Computed values

With DFT-PBEsol, we obtain for ordered Na₀.₅Li₀.₅S (space group P3m1, trigonal) (+0.75% biaxial strain parallel to (0001)) a reciprocal of the direction-averaged inverse hole effective mass of 1.442 m_0, a strain-induced change in total energy of 0.353 meV/atom and a mean in-plane stress σ_∥ (positive = tensile) of 0.631 GPa.
Calculations on ordered Sn₀.₇₅Si₀.₇₅Ge₀.₅C (space group P3m1, trigonal) with DFT-PBEsol yield a density of electronic states g(E) within roughly 0.4 eV on either side of the Fermi level of 0.156 states/eV per atom.
With optB86b-vdW, we obtain for the hafnium zirconium niobium nitride HfZrNbN₃ (space group P3̄m1, trigonal) (ordered, space group P3̄m1, 33% unlike pairs) (remark: doubtful: it includes the strain energy of another functional's geometry) a total energy with respect to the P3m1-ordered phase of -5.332 meV/atom.
Calculations on AlRh intermetallic (space group C2/m, monoclinic) with DFT-PBE yield a density of electronic states g(E) within roughly 0.2 eV on either side of the Fermi level of 0.504 states/eV per atom, a mean carrier speed at the Fermi energy of 5.071 10⁵ m/s, an isotropically averaged Drude plasma energy of 5.421 eV and a direction-averaged ρλ of 9.950 10⁻¹⁶ Ω m².
With GFN1-xTB (tight binding), we obtain for ZrSi₄GeN₈ (space group I4̄, tetragonal) (+1.6% biaxial strain parallel to (001)) a strain-induced change in total energy of 3.058 meV/atom and a mean in-plane stress σ_∥ (positive = tensile) of 2.738 GPa.
Calculations on the titanium tantalum silicide TiTaSi₂ (space group Pm, monoclinic) (P = 7.5 GPa) with r2SCAN+SOC yield a density of electronic states g(E) within roughly 0.4 eV on either side of the Fermi level of 0.479 states/eV per atom.
With PBE+D3(BJ), we obtain for ordered AlSe₀.₂₅S₀.₇₅ (space group P3m1, trigonal) a cell volume per atom of 22.1 Å^3/atom.
Calculations on TmLa intermetallic (space group P6̄m2, hexagonal) with MACE-MPA-0 (machine-learned potential) yield a lowest optical-branch frequency at the BZ center (negative for an imaginary mode) of 46.45 cm-1.
Calculations on the tungsten selenide WSe₃ (space group P4/ncc, tetragonal) with SevenNet-l3i5 (machine-learned potential) yield a cell volume per atom of 35.3 Å^3/atom.
Calculations on BiLi₂AsF₁₂ (space group P1̄, triclinic) (-0.5% strain applied along the [001] axis) with DFT-PBE yield a lattice parameter a of 5.275 Å, a b lattice parameter of 5.500 Å, a c-axis length of 9.112 Å, a volumetric mass density of 3.951 g/cm3, an avg. NN distance r_NN of 1.915 Å and a minimum first-shell coordination distance d_min of Li of 2.010 Å.
With LAK, we obtain for IrCuAl₂ intermetallic (space group P4/mmm, tetragonal) a cell volume per atom of 13.4 Å^3/atom.
With DFT-PBEsol, we obtain for ordered In₀.₂₅Ga₀.₅Al₀.₂₅Sb (space group Pmm2, orthorhombic) (-1.6% biaxial strain parallel to (001)) a cell volume per atom of 29.7 Å^3/atom.
Calculations on the cadmium tin sulfide CdSnS₂ (space group P4mm, tetragonal) with rev-vdW-DF2 yield a lowest optical-branch frequency at the BZ center (negative for an imaginary mode) of -70.52 cm-1.
With PET-OMat-S+D3(BJ) (machine-learned potential), we obtain for ordered GaTe₀.₂₅Se₀.₂₅S₀.₅ (space group P3m1, trigonal) a lowest optical-branch frequency at the BZ center (negative for an imaginary mode) of 14.37 cm-1.
With DFT-PBEsol, we obtain for the mercury thallium aluminum telluride HgTlAlTe₄ (space group I4̄, tetragonal) an E_f of -0.21 eV per atom.
With PET-MAD-S 1.6 (machine-learned potential), we obtain for SnCdSSe (space group P4/mmm, tetragonal) a cell volume per atom of 23.7 Å^3/atom.
With PW91, we obtain for BaAl2TiO6 (space group P4/mmm) an E_f of -2.66 eV per atom.
With r2SCAN+D3(BJ), we obtain for InAsAl₂P₄ (space group P3m1, trigonal) a cell volume per atom of 21.9 Å^3/atom.
With rev-vdW-DF2, we obtain for the vanadium platinum selenide VPt₂Se₆ (space group P3̄m1, trigonal) a density of electronic states g(E) within roughly 0.2 eV on either side of the Fermi level of 0.405 states/eV per atom, a spin polarisation near the Fermi level of 67.33 % and a highest spin moment of any atom of 1.452 μ_B.
Calculations on the chromium cobalt boride Cr₂CoB (space group I4̄, tetragonal) with DFT-PBE yield a highest spin moment of any atom of 0.000 μ_B.
Calculations on Ti2PtPdSi2 (space group Pmn21) (+1.2% uniaxial strain along [001]) with DFT-PBE yield a strain-induced change in total energy of 1.644 meV/atom and a σ_uniaxial (tensile > 0) of 2.985 GPa.
Calculations on InAlAsP (space group Pmm2) (-1% uniaxial strain along [100]) with DFT-PBE yield a lattice parameter a of 4.066 Å, a b lattice parameter of 4.138 Å, a c-axis length of 5.875 Å, a volumetric mass density of 4.161 g/cm3, an avg. NN distance r_NN of 2.471 Å and a minimum first-shell coordination distance d_min of As of 2.484 Å.
Calculations on PtAgCu2 (space group R-3m) (-1.6% uniaxial strain along [0001]) with DFT-PBE yield a lattice parameter a of 2.780 Å, a c-axis length of 51.55 Å, a volumetric mass density of 12.41 g/cm3, an avg. NN distance r_NN of 2.673 Å, a minimum first-shell coordination distance d_min of Pt of 2.648 Å and a largest Pt–ligand distance in the first coordination shell of 2.780 Å.
With DFT-PBE, we obtain for ordered Si₀.₅Ge₀.₅ (space group Pmma, orthorhombic) a cell volume per atom of 22.1 Å^3/atom.
With DFT (LDA), we obtain for the potassium rubidium lead oxide KRbPb₂O₃ (space group R3̄m, rhombohedral) a cell volume per atom of 22.0 Å^3/atom.
With PET-MAD-S 1.6 (machine-learned potential), we obtain for the yttrium scandium aluminum nitride YSc₂AlN₄ (space group C2/m, monoclinic) an E_f of -1.82 eV per atom.
With DFT-PBE, we obtain for the sodium vanadium oxide NaVO₂ (space group C2/m, monoclinic) (at the lattice parameters of NaCrO₂) a density of electronic states g(E) within roughly 0.4 eV on either side of the Fermi level of 0.627 states/eV per atom and a highest spin moment of any atom of 1.334 μ_B. As measured, unstrained NaVO2 (C2/m) has an ordered moment of 0.98 μB (powder, for V).
With DFT-PBEsol, we obtain for TaBi2VO10 (space group Amm2) a cell volume per atom of 17.1 Å^3/atom.
Calculations on CuAu-ordered InGaSb2 (space group P-4m2) (+3.6% shear strain between [110] and [001]) with DFT-PBE yield a strain-induced change in total energy of 3.910 meV/atom and a shear component of the stress tensor of 1.039 GPa.
With SevenNet-l3i5 (machine-learned potential), we obtain for the strontium calcium fluoride Sr₂CaF₆ (space group Immm, orthorhombic) a compression modulus of 74 GPa.
With rev-vdW-DF2, we obtain for PbSi₂S (space group Cm, monoclinic) (P = 1.5 GPa) a cell volume per atom of 21.8 Å^3/atom.
With DFT-r2SCAN, we obtain for FeNi intermetallic (space group Pm3̄m, cubic) a net spin moment of 1.89 μB/atom. Measurements on Fe0.5Ni0.5 (alloy, Fm-3m) find a saturation moment per atom of 1.69 μB (experimental value quoted from Swartzendruber et al.).